First-principles data

Calculations on AlB2As3 [P3m1] with DFT-r2SCAN yield a calculated Eg of 0.62 eV.
With DD-r2SCANH, we obtain for MgS [F-43m] a calculated Eg of 5.57 eV.
Calculations on NaO2Cl [Cmcm] with DFT-PBEsol yield a calculated Eg of 1.96 eV.
With BEEF-vdW, we obtain for Ca3La3Rh3PdPt2 [C2] a calculated Eg of 0.00 eV.
Calculations on NbRuMo2 [Imm2, orthorhombic] with DFT-HSE06 yield a calculated Eg of 0.00 eV.
With DFT-HSE06, we obtain for CuAlBr4 [I-4, tetragonal] a calculated Eg of 4.19 eV. In the lab, CuAlBr4 (P-42c) shows an optical gap of 4.39 eV (powder, diffuse reflectance onset).
With DD-r2SCANH+SOC, we obtain for Cs2LiInCl6 [P-3m1, trigonal] (+1.5% uniaxial strain parallel to [1-100]) a calculated Eg of 7.17 eV.
Calculations on NaAg3ZrSe4 [P-43m, cubic] ((111) in-plane biaxial strain of +2%, no out-of-plane cell relaxation) with DFT-HSE06 yield a calculated Eg of 2.12 eV.
With rVV10, we obtain for ScI3 [R-3, rhombohedral] ((0001) biaxial strain, ε = -3%) a calculated Eg of 1.60 eV.
Calculations on rutile MgF2 (shear strain of +4.5% between the [001] and [110] directions) with HSE06@PBE yield a calculated Eg of 9.31 eV. Experiment gives unstrained MgF2 (P42/mnm) a band gap of 12.2 eV.
With optB88-vdW, we obtain for Ca2SnO4 [Pbam] (-3% biaxial strain in the (001) plane) a calculated Eg of 3.01 eV. Experiment gives unstrained Ca2SnO4 (Pbam) a band gap of 5.05 eV.
Calculations on NaTbO2 [I41/amd, tetragonal] ((001) biaxial strain, ε = +1%) with HISS yield a calculated Eg of 6.01 eV.
Calculations on ordered Al0.25Ga0.75P [P3m1, trigonal] (shear strain of +1.8% between the [0001] and [1-100] directions) with DFT-r2SCAN yield a calculated Eg of 1.71 eV.
Calculations on Cu2GeSTe2 [Cm] with DFT-HSE06 yield a calculated Eg of 0.00 eV.
With WC, we obtain for SiC [Imm2, orthorhombic] ((100) biaxial strain, ε = +0.8%) a calculated Eg of 0.47 eV. As measured, unstrained SiC (6H) has a band gap of 3.0 eV (indirect, approximate).
With rev-vdW-DF2, we obtain for LaCoSi [P4/nmm, tetragonal] a calculated Eg of 0.00 eV.
With DFT-HSE06, we obtain for CuInSb [P4/nmm, tetragonal] (keeping the AuInSb lattice) a calculated Eg of 0.00 eV.
Calculations on WC-type HfS ((11-20) biaxial strain, ε = +2.4%) with DFT-r2SCAN yield a calculated Eg of 0.00 eV.
Calculations on wurtzite CdO [P63mc, hexagonal] ((10-10) biaxial strain, ε = +4.5%) with DFT-HSE06 yield a calculated Eg of 1.00 eV. Experimentally, unstrained CdO (phase not stated) has a band gap of 0.84 eV (low-temperature data where available).
With rev-vdW-DF2, we obtain for ScGeTe3 [P-31m] a calculated Eg of 0.26 eV.
With DFT-HSE06, we obtain for La2ScAlO6 [P-6m2, hexagonal] a calculated Eg of 2.88 eV.
With rVV10, we obtain for ordered WSe0.25Te1.75 [Cm, monoclinic] (-0.8% uniaxial strain parallel to [001]) a calculated Eg of 0.77 eV.
With HISS, we obtain for YTlS2 [R-3m] a calculated Eg of 2.24 eV.
With GW (G0W0 from HSE06), we obtain for chalcopyrite ZnSnAs2 [I-42d, tetragonal] ((001) biaxial strain, ε = +0.5%) a calculated Eg of 0.71 eV. In experiments on unstrained ZnSnAs2 (chalcopyrite, I-42d), the band gap is 0.73 eV (at Γ).
With DFT-HSE06, we obtain for Ba2In2O5 [P21/c] a calculated Eg of 3.47 eV. Measurements on Ba2In2O5 (Ima2) find an optical gap of 2.94 eV (at an unstated temperature, by diffuse reflectance spectroscopy, on a polycrystal).
With DFT-HSE06, we obtain for Na2PdC2 [P-3m1, trigonal] (-1.2% uniaxial strain parallel to [0001]) (remark: doubtful: the k-points may have missed a band edge, or a crossing of bands) a calculated Eg of 1.60 eV. As measured, unstrained Na2PdC2 (P-3m1) has a smallest direct gap of 2.09 eV (powder, diffuse reflectance).
Calculations on Ta2Zr2CN [P3m1, trigonal] with WC yield a calculated Eg of 0.00 eV.
Calculations on AgBr3 [R-3m, rhombohedral] with r2SCAN0 yield a calculated Eg of 2.34 eV.
With mBEEF, we obtain for Fe2Co [P-3m1, trigonal] ((0001) biaxial strain, ε = +3%) a calculated Eg of 0.00 eV.
Calculations on KTlGeCl6 [F-43m, cubic] with r2SCAN+rVV10 yield a calculated Eg of 2.23 eV.
With DFT-HSE06, we obtain for Ga7As4Sb3 [R3m, rhombohedral] (under 8 GPa pressure) a calculated Eg of 0.62 eV.
With LAK, we obtain for Hf4PtPd [P4/mmm] a calculated Eg of 0.00 eV.